Computed values

| crystal | symmetry | system | functional | remark | result | expt. |
|---|---|---|---|---|---|---|
| Cd$_{2}$HfAlPd$_{4}$ | P4/nmm, No. 129 | 2:2 superlattice | hybrid DFT (HSE06) | - | E$_{form}$ -0.74 eV per atom | - |
| MoCr5AlGa | P-4m2 | 2 + 2 superlattice | MACE-MPA-0 (machine-learned potential) | - | incompressibility 182 GPa | - |
| Mg2Ag2AsP | P4mm | 1 + 1 superlattice | AM05 | - | calculated band gap 0.00 eV | - |
| Ti$_{6}$O | P-31m, No. 162 | - | DFT (PBEsol) | - | length of lattice vector a 5.050 Å; c lattice constant 4.691 Å; theoretical density 4.859 g/cc; average nearest-neighbor distance ⟨d$_{NN}$⟩ 2.071 Å; mean nearest-neighbor distance d$_{NN}$(Ti) 2.071 Å | a = 5.13, c = 4.74 Å (diffraction) |
| ScSeF | P4/nmm, No. 129 | - | DFT (PBEsol) | - | direction-averaged hole mass m$_{h}$ (harmonic mean) 0.432 m₀ | - |
| L12 ZrIr$_{3}$ | Pm-3m, No. 221 | - | revTPSS | - | density of states within about 0.4 eV of the Fermi energy 0.729 states/eV per atom | - |
| SrCaVO$_{3}$ | P2/m, No. 10 | 1:1 superlattice | DFT (r2SCAN) | not the ground state | largest local spin magnetic moment μ$_{spin}$ 2.441 μ_B | - |
| Ru2P2SeS | Pc | 2 + 2 superlattice | SevenNet-l3i5 (machine-learned potential) | - | Debye characteristic temperature from elastic data 411.7 K | - |
| HfZrIn6 | P4/nmm | 2 + 2 superlattice | PET-OMat-S (machine-learned potential) | - | G$_{VRH}$ 32.21 GPa; Hill Young's modulus E$_{H}$ 84.53 GPa; Poisson's ratio (Hill) 0.312; speed of sound (longitudinal, polycrystalline) 3.687 km/s; transverse sound velocity v$_{t}$ of the polycrystalline aggregate 1.927 km/s; Debye characteristic temperature from elastic data 225.9 K | - |
| Ge$_{2}$SeTe | - | isolated sheet, bilayer, 180° twist, Se on top of Te | DFT-LDA | - | calculated band gap 0.00 eV | - |
| K$_{2}$NbCl$_{2}$Br$_{4}$ | C2/m, No. 12 | - | DFT (r2SCAN) | - | average volume per atom 30.3 Å^3/atom | - |
| YCu$_{3}$As$_{2}$ | P-3m1, No. 164 | - | WC | - | density of states within about 0.4 eV of the Fermi energy 0.112 states/eV per atom | - |